| compound | symmetry | case | functional | remark | result | lab value |
|---|---|---|---|---|---|---|
| tetragonal PbBe4O5 (lead beryllium oxide) | P-421m, no. 113 | - | r2SCAN+rVV10 | - | G 61 GPa; Young's modulus E 141 GPa | - |
| cubic ordered Mg0.5Cd0.5S | F-43m, no. 216 | - | r²SCAN | - | electronic part of the relative permittivity at the r²SCAN level 4.54 | - |
| tetragonal strontium thioaluminate | I-4, no. 82 | - | HSE06 | - | mean atomic volume 24.5 Å3/atom | - |
| triclinic Be2C3N6H3(NH2) | P1, no. 1 | - | PBE | - | calculated E_g (direct) 3.71 eV | - |
| Ba2RhIrN2 | I4/mmm | - | r2SCAN+rVV10 | - | G 43 GPa; Young's modulus E 111 GPa | - |
| tetragonal Tl3Co4F13 (thallium cobalt fluoride) | I4/mmm, no. 139 | - | r²SCAN | - | largest site-resolved magnetic moment 2.85 μ_B; magnetization 0.00 T; energy of the lowest non-ferromagnetic order relative to the ferromagnetic state -96 meV per magnetic atom | - |
| β-lithium orthotantalate | - | - | HSE06 | - | calculated E_g (direct) 6.38 eV; crystal density 5.92 g cm⁻³; ΔE vs. competing phases -21 meV/atom | smallest direct gap 4.85 eV (diffuse reflectance) |
| Bi3Se4Br | P21/m | - | r2SCAN+rVV10 | - | net magnetization 0.00 Bohr magnetons per atom | - |
| BaHgO2 | R-3m | - | G0W0 with the Bethe-Salpeter equation (from r2SCAN) | - | calculated G0W0+BSE optical gap 3.65 eV; lowest direct exciton energy (G0W0+BSE) 3.72 eV; calculated exciton binding energy E_b accounted for in the optical band gap 0.96 eV | - |
| orthorhombic LaTl2 intermetallic | Cmmm, no. 65 | - | r²SCAN | - | crystal density 10.15 g cm⁻³; ΔE vs. competing phases 52 meV/atom; cohesion energy 3.15 eV/atom; DOS at the Fermi level 0.58 per eV per atom | - |
| SiI2ClF5 | P1 | - | r2SCAN+D4 | - | net magnetization 0.00 Bohr magnetons per atom | - |
| tetragonal K2Mn3CuP3 (potassium manganese copper phosphide) | P4/nmm, no. 129 | - | r²SCAN | - | formation energy from the elements -0.57 eV/atom | - |
| monoclinic Li2Ba3O4 (lithium barium oxide) | C2/c, no. 15 | - | r²SCAN | - | net magnetization 0.00 Bohr magnetons per atom | - |
| LiNbO3-type zinc metatitanate | - | - | r2SCAN+rVV10 | - | net magnetization 0.00 Bohr magnetons per atom | - |
| cubic UCo intermetallic | I213, no. 199 | - | PBE | metallic, and in good metals electrons carry most of the heat | Debye average elastic wave velocity (v_m) 2.13 km s⁻¹; longitudinal sound velocity along the fastest direction 4.67 km s⁻¹; lowest elastic wave velocity along any direction 1.54 km s⁻¹; polycrystalline specific acoustic impedance ρv_L 65.1 MRayl; amorphous limit of the lattice thermal conductivity at 300 K from the Cahill model 0.67 W m⁻¹ K⁻¹ | - |
| rhombohedral FeAsO3 | R-3, no. 148 | - | r2SCAN+rVV10 | - | largest site-resolved magnetic moment 3.86 μ_B; magnetization 0.00 T; energy of the lowest non-ferromagnetic order relative to the ferromagnetic state -43 meV per magnetic atom | - |
| zinc blende cobalt monoxide | - | element: Co | PBEsol+U+V (U and V by linear response) | - | maximum local magnetic moment (PBEsol+U+V) 2.46 μ_B | - |
| monoclinic InSnIBr2 | Cm, no. 8 | - | r²SCAN | - | mean atomic volume 43.8 Å3/atom | - |
| tetragonal NaMn2FeO4 (sodium manganese iron oxide) | I-42m, no. 121 | - | r2SCAN+U | - | mean atomic volume 13.2 Å3/atom | - |
| tetragonal GdFe2B2 (gadolinium iron boride) | I4/mmm, no. 139 | - | r²SCAN | - | bulk modulus K 139 GPa | - |
| trigonal Cs2Mg(TeO3)2 | P-3m1, no. 164 | - | HSE06 | - | calculated E_g (direct) 4.92 eV | - |
| monoclinic Na2Cu2ZrS4 (sodium copper zirconium sulfide) | C2/m, no. 12 | - | DD-r2SCANH with spin-orbit coupling | - | calculated band-gap energy 0.84 eV | - |
| monoclinic Ba3PoO6 | P21/c, no. 14 | - | r2SCANh | - | formation energy from the elements -2.25 eV/atom | - |
| tetragonal Mn2Fe2Rh4B (manganese iron rhodium boride) | P4/mmm, no. 123 | - | r²SCAN | - | mean atomic volume 13.2 Å3/atom | - |
| monoclinic dibarium ferrite | C2, no. 5 | - | r2SCANh | - | calculated band-gap energy 3.57 eV | - |
| rhombohedral La2MgZrO6 (lanthanum magnesium zirconium oxide) | R-3, no. 148 | - | derived from the RPA on formation and cohesion (on PBEsol's orbitals) | - | random-phase approximation (RPA) formation energy E_f normalized per O atom -5.83 eV | - |
| tetragonal Mg2Rh5H13 (magnesium rhodium hydride) | P4/mmm, no. 123 | - | r²SCAN | - | q_Bader(H) -0.21 e | - |
| NpRh2Si2 | I4/mmm | - | r2SCAN, from the Fermi surface | - | mean free-carrier plasma frequency ω_pl 3.27 eV | - |
| trigonal NiMnS2 (nickel manganese sulfide) | P-3m1, no. 164 | - | HSE06 | - | calculated band-gap energy 2.10 eV | - |
| rhombohedral PbMg(CO3)2 | R32, no. 155 | - | r2SCANh | - | formation energy from the elements -1.83 eV/atom | - |
| monoclinic Sc(OH)2Br | P21/c, no. 14 | - | r2SCAN+rVV10 | - | net magnetization 0.00 Bohr magnetons per atom | - |
| MnSiO2(OH)2 | P21 | - | PBE | - | mean atomic volume 13.2 Å3/atom | - |